Computed values

We ran PBEsol on a neutral Ga interstitial in In2GaAlO6 (P-6m2) (30-atom cell) and found that its largest host-atom relaxation distance is 1.069 Å. We ran rSCAN on a (110)-oriented surface of indium antimonide (InSb) (13.8-Å-thick slab) (remark: doubtful: it includes the strain energy of another functional's geometry) and found that its surface formation energy is 0.43 J m-2. We ran LDA on a neutral arsenic vacancy in AlAsIn2P2 (P-3m1) (24-atom cell, chemical potentials of the pure elements) and found that its E_f is 0.23 eV. We ran r2SCAN+rVV10 on ordered Sb2Se1.5S1.5 (Cm) (remark: doubtful: it includes the strain energy of another functional's geometry) and found that its mixing energy relative to Sb2S3 and Sb2Se3 in the R-3m structure is 4.823 meV/atom. When the neutral molybdenum self-interstitial in ordered W0.5Mo0.5S2 (P-6m2) (supercell of 24 atoms) is calculated with PBEsol (remark: doubtful), the total spin moment per cell is 0.000 μB and the largest local magnetic moment (spin contribution) is 0.000 μB. We ran LDA on TiS2 (P-3m1) (remark: doubtful) and found that its near-Fermi-level density of states (DOS, window half-width ≈ 0.2 eV) is 0.205 states/eV per atom. We ran PBE+D3(BJ) on a two-dimensional (2D) nanosheet of hexagonal gallium telluride (P6_3/mmc) (1 layer thick) and found that its calculated min. direct gap is 1.961 eV. Experiment gives GaTe (P63/mmc) a smallest direct gap of 1.45 eV (film, optical transmission). When Al4AsGaSb4 (Cm) is calculated with PBEsol, the calculated band gap Eg is 0.67 eV.